Calculated properties

wolframite NiO4W, uniaxial [010] strain of +3%
functional: r2SCAN
magnetic moment per atom: 0.3 μB/atom

SnSi5C2 (Pmm2)
functional: SCAN+rVV10
volume: 14 Å^3/atom

V-W-Mn compound VWMn4 (P-3m1, no. 164), in the unit cell of NbWMn4
functional: PBEsol
mean density of states in a window of roughly ±0.4 eV centred on EF: 1.465 states/eV per atom
Hill-averaged shear modulus GH: 91.12 GPa
Hill Young's modulus EH: 242.1 GPa
C11: 367.9 GPa
C12: 184.7 GPa
C13: 158.8 GPa

AuCa2ClO2 (R-3m, no. 166), (0001) plane strained biaxially by +1%
functional: MACE-MPA-0+D3(BJ) (machine-learned potential)
strain energy: 1.499 meV/atom
average in-plane stress (σxx + σyy)/2 (tensile > 0): 1.267 GPa

Fe-Pt-Ni compound Fe3Pt2Ni (C2/m, no. 12), at a pressure of 3 GPa
functional: HSE06
calculated E_gap: 0.0 eV

lanthanum ruthenium manganese silicide LaRuMnSi2 (I-4m2, no. 119)
functional: HSE06
calculated E_gap: 0.0 eV

strontium molybdenum iron phosphide SrMoFeP2 (I-4m2, no. 119)
functional: PBEsol+DMFT
largest long-lived d-shell local moment in the paramagnetic state: 1.638 Bohr magnetons
maximum equal-time d-shell moment: 2.216 Bohr magnetons

hafnium titanium niobium silicide HfTiNb2Si4 (Pmmm, no. 47)
functional: HSE06
volume: 16 Å^3/atom

Nb3SbO8F4 (Pmm2)
functional: r2SCAN
ΔEf: -2.8 eV per atom

lead tin telluride PbSn2Te3 (P-3m1, no. 164)
functional: HSEsol
calculated minimum direct band gap: 0.364 eV

uranium iron sulfide UFeS3 (Cmcm, no. 63)
functional: WC
mean density of states in a window of roughly ±0.2 eV centred on EF: 1.270 states/eV per atom
spin polarization P close to the Fermi level: 89.73 %
maximum local spin moment: 1.713 Bohr magnetons

lanthanum yttrium oxide LaYO3 (Imma, no. 74), +2% equibiaxial strain in (100), other strain components zero
functional: HSE06
calculated E_gap: 5.0 eV

Pt2S4Se2Sn (P3m1, no. 156), (0001) plane strained biaxially by +0.75%
functional: r2SCAN+D3(BJ)
strain energy: 1.356 meV/atom
average in-plane stress (σxx + σyy)/2 (tensile > 0): 1.408 GPa

hafnium tin selenide HfSn4Se10 (P-3m1, no. 164)
functional: rev-vdW-DF2
electron effective mass: 0.39 m₀

scandium indium tantalum oxide ScInTa2O8 (P2, no. 3)
functional: TPSS
remark: doubtful: it includes the strain energy of another functional's geometry
ΔEf: -2.8 eV per atom

Sc3PtMn2 (P4/mmm)
functional: MACE-MPA-0 (machine-learned potential)
ΔEf: -0.4 eV per atom

CNaO5Pu (P63/mmc, no. 194)
functional: LDA+U
maximum local spin moment: 2.350 Bohr magnetons

titanium niobium vanadium oxide Ti2NbVO8 (P2/m, no. 10), (001) plane strained biaxially by +1%
functional: MACE-MPA-0 (machine-learned potential)
strain energy: 1.758 meV/atom
average in-plane stress (σxx + σyy)/2 (tensile > 0): 2.491 GPa

AlB4P2Sb3 (Fmm2, no. 42)
functional: rev-vdW-DF2
ΔEf: 0.6 eV per atom

magnesium cadmium zinc telluride Mg2CdZnTe4 (I-42m, no. 121)
functional: DD-RSH-CAM
calculated E_gap: 2.7 eV

Ca-Mg-Ga-Sn compound CaMg5GaSn (C2/c, no. 15)
functional: PBEsol
remark: without LO-TO splitting
highest phonon wavenumber at q = 0 (without LO–TO splitting): 291 1/cm

zirconium carbide Zr2C (Pnma, no. 62)
functional: PET-OMat-S (machine-learned potential)
ΔEf: -0.6 eV per atom

BrTe (P-1, no. 2)
functional: r2SCAN+D3(BJ)
crystal density: 5.191 g/cc
mean nearest-neighbour (NN) spacing: 2.745 Å
a: 4.093 Å
lattice constant b: 7.550 Å
c-axis length: 9.160 Å
first-shell ⟨d⟩ at the Br site: 2.814 Å

As2BrClSr4 (P-1, no. 2)
functional: HSE06
calculated E_gap: 1.3 eV

Sr-Pd-Fe-Bi compound SrPdFeBi2 (F222, no. 22)
functional: MS-B86bl
mean density of states in a window of roughly ±0.4 eV centred on EF: 0.533 states/eV per atom
maximum local spin moment: 2.711 Bohr magnetons

TaSi2 (Pnma)
functional: r2SCAN
mean density of states in a window of roughly ±0.4 eV centred on EF: 0.374 states/eV per atom

C6HBr2N3O6 (C2, no. 5)
functional: PET-MAD-S 1.6+D3(BJ) (machine-learned potential)
volume: 14 Å^3/atom
observed: volume = 14.61 Å³/atom (296 K, diffraction)

MgAu5P (P4/mmm)
functional: PBEsol
volume: 17 Å^3/atom

Ta-Mo compound Ta2Mo9 (C2/m, no. 12), shear strain of +2.25% between the [001] and [010] directions
functional: r2SCAN
calculated E_gap: 0.0 eV

Pd-Ag-Au compound Pd4AgAu2 (C2/m, no. 12)
functional: PET-OMat-S (machine-learned potential)
ΔEf: -0.1 eV per atom

NiSeTe (P213, no. 198)
functional: SCAN
remark: doubtful: it includes the strain energy of another functional's geometry
ΔEf: -0.2 eV per atom

GeO5Sc2 (C2/c, no. 15), uniaxial [010] strain of +2%
functional: r2SCAN
d_max from Sc to its first coordination shell: 2.191 Å
average lateral strain: -0.595 %